{"formula": "ZrLiC4", "sg": "P-1", "xc": "DFT-PBEsol", "average volume per atom [Å³/atom]": 12}
{"formula": "low cristobalite (SiO2)", "case": "1.5 GPa", "expt.": "SiO2 (P41212) at ambient pressure: volume = 14.27 Å³/atom (296 K, diffraction)", "xc": "PET-OMat-S (machine-learned potential)", "average volume per atom [Å³/atom]": 14}
{"formula": "nevskite (BiSe)", "case": "-0.8% (0001) biaxial strain", "expt.": "unstrained BiSe (Fm-3m): volume = 26.87 Å³/atom (diffraction)", "xc": "GFN1-xTB (tight binding)", "average volume per atom [Å³/atom]": 27}
{"formula": "Ga3NAs2", "sg": "P3m1", "case": "[0001] axis strained uniaxially by -1%", "xc": "DFT-PBE", "average volume per atom [Å³/atom]": 20}
{"formula": "TaInSr2O6", "sg": "P4/mmm", "expt.": "TaInSr2O6 (C2/m): volume = 13.61 Å³/atom (diffraction)", "xc": "SevenNet-0+D3(BJ) (machine-learned potential)", "average volume per atom [Å³/atom]": 14}
{"formula": "InAuK2I6", "sg": "P4/mmm", "case": "2 GPa", "xc": "DFT-PBE", "average volume per atom [Å³/atom]": 39}
{"formula": "D022-Ga3Ti", "expt.": "volume = 15.67 Å³/atom (diffraction)", "xc": "DFT-PBE", "average volume per atom [Å³/atom]": 16}
{"formula": "Gd2Li2Si3", "sg": "Cmcm", "xc": "PBE+U", "average volume per atom [Å³/atom]": 19}